Simulation summary

K2SnAs2 (No. 72), uniaxial [010] strain of -1.6%; DFT-HSE06; unit cell dimension a: 7.388 Å; cell parameter along the b axis: 13.26 Å; c lattice constant: 6.948 Å; D_calc: 3.384 g/cc; avg. NN distance r_NN: 2.914 Å; minimum distance from K to its nearest neighbors: 3.342 Å
NbMoPt6 (P4/mmm); LDA (VWN); magnetic moment: 0.16 μB per atom
TaMnNiRh (No. 119), lattice parameters set to TaMnIrRh values; DFT-HSE06 (remark: doubtful: it relaxed to a cell whose proportions differ from the given one's by over 8%); magnetic moment: 0.09 μB per atom
Zr6RuO (No. 2); DFT-r2SCAN; volume: 19.2 A^3/atom
NbW2MoS8 (No. 25), [001], [100] shear strain component = +3.6%; DFT-r2SCAN; computed band gap: 0.00 eV
Re5Fe (Cmmm), on the lattice of Mn5Fe; DFT-PBEsol; bulk modulus K: 1051 GPa
Pd7Pb (Fm-3m); GFN1-xTB (tight binding); volume: 16.4 A^3/atom
MgLa3Ru (Pm-3m); PBEsol+DMFT; max. long-lived d moment (PM state): 0.062 Bohr magnetons; largest instantaneous d-shell magnetic moment: 1.451 Bohr magnetons; m*/m_band: 1.011
FeZrF6 (No. 123), P4/mmm configuration, 33% heteroatomic pairs; PET-OMat-S (machine-learned potential); volume: 18.2 A^3/atom
ScSiIO6 (P312); MS-B86bl; onset energy of strong light absorption (abs. coeff. 10/μm): 2.044 eV; reflectance R at λ = 589 nm: 33.89 %; n at 589 nm: 3.682; Im(ñ) at 589 nm: 0.599; n at 193 nm: 1.532; Im(ñ) at 193 nm: 1.694
TiMnCo4 (No. 216), +3% equibiaxial strain in (001), other strain components zero; DFT-PBEsol; near-Fermi-level density of states (DOS, window half-width ≈ 0.2 eV): 1.109 states/eV per atom; electron spin polarization in an energy window around E_F: -58.44 %; largest single-site spin moment (m_max): 3.431 Bohr magnetons; MAE (positive for easy axis): 0.033 meV/atom; uniaxial magnetocrystalline anisotropy constant K_u (positive for easy axis): 0.429 MJ/m³; orbital contribution to the magnetic moment of the most magnetic element: 0.025 Bohr magnetons
Mg4Sn3 (No. 71), under 0.5 GPa; DFT-r2SCAN (remark: doubtful: the k-mesh, or the interpolation on it, may be too coarse); unit cell dimension a: 3.261 Å; cell parameter along the b axis: 4.320 Å; c lattice constant: 22.91 Å; minimum distance from Mg to its nearest neighbors: 3.070 Å; first-shell Mg bond distance (max.): 3.328 Å
PdAuAl2 (No. 164); MACE-MPA-0 (machine-learned potential) (remark: doubtful: the cell is unstable against strain in DFT); C11: 88.70 GPa; C12: 100.8 GPa; C13: 89.99 GPa; C33: 211.9 GPa; C44: 54.74 GPa
SrMg6Al2 (No. 123); DFT (LDA) (remark: doubtful); near-Fermi-level density of states (DOS, window half-width ≈ 0.2 eV): 0.401 states/eV per atom
ZrFeRhGa (F-43m); DFT-r2SCAN; E_f: -0.52 eV/atom
Nb4Co3 (No. 191); PET-OMat-S (machine-learned potential); softest optical mode frequency at q = 0 (negative if unstable): 100.1 cm-1
Eu4Sb2O (No. 139), +2.4% (001) biaxial strain; DFT-PBEsol; unit cell dimension a: 4.880 Å; c lattice constant: 16.27 Å; D_calc: 7.437 g/cc; avg. NN distance r_NN: 2.729 Å; minimum distance from O to its nearest neighbors: 2.440 Å; first-shell O bond distance (max.): 2.440 Å [experimental value: unstrained Eu4Sb2O (I4/mmm): a = 4.919, c = 17.124 Å]
MoNbCN (No. 12); DFT-r2SCAN; D_calc: 8.225 g/cc; avg. NN distance r_NN: 2.127 Å; unit cell dimension a: 10.35 Å; cell parameter along the b axis: 3.158 Å; c lattice constant: 5.414 Å; ∠(a, c) of the conventional cell: 101.2 deg
AgCdSbS4 (No. 5), ordered C2 structure; EV93 (remark: doubtful); average electron effective mass: 6.93 mₑ
WAlO4 (No. 12), +2.4% equibiaxial strain in (001), other strain components zero; vdW-DF; computed band gap: 1.09 eV
Nb3CrAl2C2 (P3m1); PET-OMat-S (machine-learned potential); volume: 14.0 A^3/atom
HfNi6Ge6 (No. 191), -1.5% (0001) biaxial strain; DFT-HSE06; computed band gap: 0.00 eV
Fe2Co2Sn (No. 166); PBEsol+DMFT; max. long-lived d moment (PM state): 2.253 Bohr magnetons; largest instantaneous d-shell magnetic moment: 2.555 Bohr magnetons
La7O5F11 (No. 5); DFT-HSE06; computed band gap: 6.79 eV
Ti6CoBi (No. 200), under 6 GPa; rMS-RPBEl; volume: 16.0 A^3/atom
HgSbSe2I (C2/m); DFT-HSE06; volume: 31.7 A^3/atom
C4H14Br2CoN2O6 (No. 14), lattice parameters set to C4H14Cl2CoN2O6 values; DFT-HSE06; orientationally averaged effective hole mass (harmonic average): 2.634 mₑ; largest single-site spin moment (m_max): 2.694 Bohr magnetons
kotulskite (PdTe); HSEsol; computed band gap: 0.00 eV [experimental value: band gap = 0 eV (NiAs type, a metal, no gap)]
Sc7Ni2Te2 (Imm2), -1.5% uniaxial strain along [100]; DFT-HSE06; computed band gap: 0.00 eV
Pt3O4 (No. 223), uniaxial [001] strain of -1%; DFT-PBEsol (remark: doubtful); near-Fermi-level density of states (DOS, window half-width ≈ 0.4 eV): 0.666 states/eV per atom
tetragonal U3Si; DFT-r2SCAN; computed band gap: 0.00 eV [experimental value: band gap = 0 eV (metallic, no gap)]
C6H2B2Cl2Se4 (No. 2); PET-OMAD-S+D3(BJ) (machine-learned potential) (remark: doubtful: it relaxed to a cell whose proportions differ from the given one's by over 8%); volume: 17.4 A^3/atom